Simulation summary

Within SevenNet-0 (machine-learned potential), orthorhombic Ti2FeSi2 (space group Immm) is found to have a bulk modulus of 173 GPa.
rhombohedral AlCr2ScO6 (space group R3) was studied in DFT (PBEsol), where its shear modulus (Hill average) equals 106.4 GPa, its Young's modulus (Hill average) equals 275.6 GPa, its elastic constant C11 equals 368.3 GPa, its elastic constant C12 equals 171.8 GPa, its elastic constant C13 equals 156.1 GPa and its elastic constant C33 equals 321.7 GPa.
Within SOGGA, rhombohedral GaCu2AuSc4 (space group R-3m) is found to have a formation energy of -0.50 eV/atom.
monoclinic Cu5Al (space group P2/m) was studied in DFT (PBEsol), where its lattice constant a equals 4.334 Å, its lattice constant b equals 2.636 Å, its lattice constant c equals 6.214 Å, its density equals 8.071 g/cm³, its mean distance to the nearest neighbour equals 2.522 Å and its β of the conventional cell equals 92.44 °.
Within SOGGA, rhombohedral Sc2CoO (space group R-3m) (-1% strain applied along the [0001] axis) is found to have a density of states within about 0.2 eV of the Fermi level of 0.663 states/eV per atom, a mean Fermi velocity of 3.231 10⁵ m/s, an energy relative to the unstrained cell of 0.791 meV/atom and a uniaxial stress, positive in tension of -2.105 GPa.
Within DFT (PBEsol), rhombohedral ZnRu4Ta3 (space group R-3m) is found to have a formation energy of -0.39 eV/atom.
Within r2SCANh, monoclinic NbBiCa2O6 (space group C2/m) is found to have a calculated smallest direct gap of 3.070 eV.
Within MACE-MPA-0 (machine-learned potential), Hf3Ta2WN6 (space group P3m1) is found to have a formation energy of -1.27 eV/atom.
Within r2SCAN meta-GGA, orthorhombic CoBa4 (space group Fdd2) (remark: doubtful) is found to have a formation energy of 0.25 eV/atom.
Within r2SCAN+D3(BJ), C4H2N2O4 (space group P21/c) (at 3 GPa) is found to have a lattice constant a of 4.817 Å, a lattice constant b of 8.429 Å, a lattice constant c of 6.163 Å, a density of 2.253 g/cm³, a mean distance to the nearest neighbour of 1.151 Å and a shortest distance from C to its first shell of neighbours of 1.209 Å. Experimentally, C4H2N2O4 (P21/c) has a = 5.163 Å (single crystal, 293 K, single-crystal X-ray diffraction, on the paper's own axes).
Within PBE+U, Ba2CoCrO5 (space group Ima2) is found to have a lattice constant a of 17.68 Å, a lattice constant b of 5.883 Å and a lattice constant c of 5.592 Å.
Within r2SCAN meta-GGA, tetragonal In3AuCa (space group I4mm) is found to have a formation energy of -0.49 eV/atom.
orthorhombic Cu3PdPt (space group Imm2) was studied in EAM (force field), where its bulk modulus equals 134 GPa.
Within DFT (PBEsol), monoclinic Co7K4O16 (space group P21) is found to have a lowest optical phonon at the zone centre (negative if imaginary) of 36.23 cm⁻¹.
Within r2SCAN+SOC, trigonal PtIrBaO6 (space group P312) (-0.5% isotropic strain within the (0001) plane) is found to have a largest spin moment on one atom of 1.179 μB and a largest orbital moment on one atom, in size of 0.038 μB.
Within DFT (PBEsol), CdZn3O4 (space group R-3m) (-1% biaxial strain in the (0001) plane) (remark: doubtful: the gap is so narrow that the bands may be inverted) is found to have a hole mass (harmonic mean over directions) of 0.799 m_e.
LiLaAu2Zn2 (space group C2/m) was studied in SevenNet-l3i5 (machine-learned potential), where its volume equals 20.4 Å³/atom.
hexagonal GaTlSSe (space group P63mc) (+2.4% strain applied along the [11-20] axis) was studied in HSE06+D3, where its mean transverse strain equals -0.612 %.
beta-nickel monoaluminide was studied in r2SCAN meta-GGA (remark: without LO-TO splitting), where its highest zone-center phonon frequency equals 311 cm-1.
Within r2SCAN meta-GGA, trigonal ZnBa2O3 (space group P-3m1) is found to have a mean electron effective mass of 0.37 m_e.
Within DFT (PBEsol), Fe4Co5 (space group I4/mmm) is found to have a transverse speed of sound in a polycrystal of 3.436 km/s and an elastic Debye temperature of 515.2 K.
Within v2-sregTM, orthorhombic Ru6Ti5 (space group Immm) (under biaxial strain of +2% in the (100) plane, other dimensions fixed) is found to have a density of states within about 0.4 eV of the Fermi level of 0.724 states/eV per atom.
Within DFT (PBEsol), A-type gadolinium oxide (under +5.4% shear between [11-20] and [1-100]) is found to have a mean distance to the nearest neighbour of 2.286 Å, a shortest distance from O to its first shell of neighbours of 2.229 Å and a longest distance from O to its first shell of neighbours of 2.652 Å.
GdNbO4 (space group I41/a) (+1.2% biaxial strain in the (001) plane) was studied in r2SCAN meta-GGA, where its calculated band gap equals 4.29 eV. As measured, unstrained GdNbO4 (monoclinic fergusonite, C2/c) has a band gap of 4.93 eV (powder, UV-vis diffuse reflectance).